Simulation summary

We ran DFT (r2SCAN) on Ag4Au3Sn (Immm) and found that its computed band gap is 0.00 eV. We ran hybrid DFT (HSE06) on Cs3SmU2S6 (C2/m) (remark: 4f levels left out) and found that its computed band gap is 0.36 eV. When Pt₂Ni (Pnma, No. 62) is calculated with DFT (r2SCAN), the computed band gap is 0.00 eV. When BiHfSnO6 (P42nm) is calculated with hybrid DFT (HSE06), the computed band gap is 0.00 eV. We ran DFT (r2SCAN) on Zr₂CeN₄ (R3̄m, No. 166) and found that its computed band gap is 1.19 eV. When Mg14AlSb (Amm2) is calculated with DFT (r2SCAN), the computed band gap is 0.00 eV. When Ni₂BaF₈ (C2, No. 5) is calculated with hybrid DFT (HSE06), the computed band gap is 2.89 eV. Experimentally, BeGeN2 (Pmc21) has a band gap of 4.9 eV (powder, diffuse reflectance). We ran GW (G₀W₀@r²SCAN) on BeGeN2 (Pna21) and found that its computed band gap is 5.53 eV. We ran hybrid DFT (HSE06) on Ba₂N₂F (C2/c, No. 15) and found that its computed band gap is 0.00 eV. We ran hybrid DFT (HSE06) on Li2CaTa2O7 (Pnma) and found that its computed band gap is 4.55 eV. When NpTlNa₂Cl₆ (R3, No. 146) is calculated with hybrid DFT (HSE06), the computed band gap is 3.82 eV. When C₄₅H₂₇EuO₆ (P1, No. 1) is calculated with hybrid DFT (HSE06), the computed band gap is 0.22 eV.